PBEsol+DMFT predicts that TiCu2Pt2 (I4/mmm) has a computed energy band gap of 0.00 eV.

hybrid DFT (HSE06) gives Nb2WMo9 (Immm) a computed energy band gap of 0.00 eV.

hybrid DFT (HSE06) predicts that AgCuF6 (R-3) (remark: doubtful: two programs disagree under PBEsol) has a computed energy band gap of 2.49 eV.

DFT (r2SCAN) gives chalcopyrite CuGaTe2 (I-42d) (-1.5% uniaxial strain along [110]) a computed energy band gap of 0.72 eV. In the lab, unstrained CuGaTe2 (chalcopyrite, I-42d) shows a band gap of 1.2 eV (300 K).

PBEsol0 predicts that TiCsO6I (P312, no. 149) has a computed energy band gap of 4.34 eV.

HSE12s predicts that AlBNP (P3m1, no. 156) (under biaxial strain of +1.5% in the (0001) plane) has a computed energy band gap of 2.16 eV.

RS-DDH predicts that CdBaF4 (Cmcm, no. 63) (in the unit cell of BaMgF4) has a computed energy band gap of 7.86 eV.

DFT (r2SCAN) gives BaGeO3 (R-3, no. 148) (under biaxial strain of -0.5% in the (11-20) plane) a computed energy band gap of 4.10 eV.

GW (G0W0 from HSE06) gives Cd2Br3Cl3 (C2, no. 5) a computed energy band gap of 5.71 eV.

MS2 predicts that hcp Al (P63/mmc, no. 194) (uniaxial [0001] strain of +0.8%) has a computed energy band gap of 0.00 eV. Experimentally, unstrained Al (Fm-3m) has a band gap of 0 eV (a metal, no gap).

DFT (PBEsol) gives Zn4GeSe5 (I4, no. 79) a computed energy band gap of 0.58 eV.

rev-vdW-DF2 predicts that SnTi2Ca2SiO10 (C2, no. 5) (under biaxial strain of +1.5% in the (010) plane) has a computed energy band gap of 2.71 eV.

r2SCAN+SOC predicts that Pd3Mo (P63/mmc, no. 194) has a computed energy band gap of 0.00 eV.

DFT (PBEsol) predicts that Al2MgSe4 (P-42m, no. 111) has a computed energy band gap of 2.03 eV.

r2SCAN+SOC gives SnTiTe4 (P3m1, no. 156) (under biaxial strain of -1.5% in the (0001) plane) a computed energy band gap of 0.00 eV.

HSEsol gives KIF2 (P63/mmc, no. 194) a computed energy band gap of 2.93 eV.

DFT (r2SCAN) predicts that Hg3SbI3 (Pm, no. 6) has a computed energy band gap of 0.57 eV.

DSH predicts that Al2InB2N5 (Imm2, no. 44) has a computed energy band gap of 4.14 eV.

PBE0-1/3 predicts that Hf2CsN3 (P-3m1, no. 164) has a computed energy band gap of 3.34 eV.

r2SCAN+rVV10 gives Ga2Fe2S5 (P-3m1, no. 164) (remark: not the ground state) a computed energy band gap of 0.37 eV.

HISS+SOC predicts that RhLaP (I41md, no. 109) (uniaxial [110] strain of -2.4%) has a computed energy band gap of 0.00 eV. Measurements on unstrained RhLaP (I41md) find a band gap of 0 eV (a metal, no gap).

DD-r2SCANH gives RbN3 (P4/mmm, no. 123) a computed energy band gap of 7.18 eV.

hybrid DFT (HSE06) predicts that α-GeTe (under 2 GPa pressure) has a computed energy band gap of 0.62 eV. In the lab, GeTe (distorted rock salt, R3m) at ambient pressure shows a band gap of 0.6 eV.

r2SCAN+D3(BJ) predicts that YGe2TaO8 (I-4m2, no. 119) has a computed energy band gap of 4.18 eV.